According to r2SCAN, CsGdO$_{2}$ (P6$_{3}$/mmc) has a maximum local spin moment of 6.750 μB.
According to PBEsol, FeAsO$_{4}$ (ferric arsenate) (C2) has a maximum local spin moment of 3.877 μB. As measured, FeAsO4 (P21/c) has an ordered moment of 4.01 μB (for Fe, 4.2 K, time-of-flight neutron powder diffraction).
According to HSE06, Fe$_{2}$Mg$_{2}$OTe$_{3}$ (P$\bar{4}$m2) (up-up-down-down magnetic structure) has a maximum local spin moment of 3.422 μB.
At the r2SCAN level, CdMnS$_{2}$ (P$\bar{4}$m2) (remark: not the ground state) shows a maximum local spin moment of 4.453 μB.
According to HSE06, Al$_{3}$Fe$_{9}$O$_{2}$ (P$\bar{3}$m1) has a maximum local spin moment of 2.761 μB.
According to LDA+U, Cu$_{2}$NiO$_{2}$ (C2/c) (parallel spins) has a maximum local spin moment of 1.519 μB.
According to MS1, Hf$_{3}$O$_{8}$V (Pm) has a maximum local spin moment of 0.989 μB.
According to PBEsol, Ag$_{2}$NiPd$_{9}$ (P4/mmm) (-3% biaxial strain parallel to (001)) (remark: doubtful: the k-mesh, or the interpolation on it, may be too coarse) has a maximum local spin moment of 0.750 μB.
According to LDA, CuTe$_{2}$V (P2$_{1}$/m) (AFM ↑↓↑↓) has a maximum local spin moment of 1.181 μB and a ΔE vs. the state converged from a ferromagnetic initial guess of 16.49 meV per V atom.
At the PBEsol+U+SOC level, NaPrRuH6 (F-43m) shows a maximum local spin moment of 1.846 μB and a magnitude of the largest atomic orbital magnetic moment of 2.764 μB.
At the optPBE-vdW level, NaNdO$_{2}$ (R$\bar{3}$m) (pressure: 9 GPa) (remark: doubtful: the cells may be in different spin or electronic states, so their differences needn't come from the stated change) shows a maximum local spin moment of 2.828 μB.
At the N12-SX level, KNaUCl6 (Cm) shows a maximum local spin moment of 1.985 μB.
According to HSE06, CrMg$_{2}$N$_{3}$ (C2/c) (in the Mg$_{2}$WN$_{3}$ lattice) has a maximum local spin moment of 1.073 μB.
According to LDA, CrH$_{6}$LiTl$_{2}$ (P$\bar{3}$m1) has a maximum local spin moment of 2.666 μB.
According to PBEsol, TiRhCoSn (R3m) has a maximum local spin moment of 1.189 μB.
According to HSEsol, Y2MnS4 (Fd-3m) has a maximum local spin moment of 4.455 μB.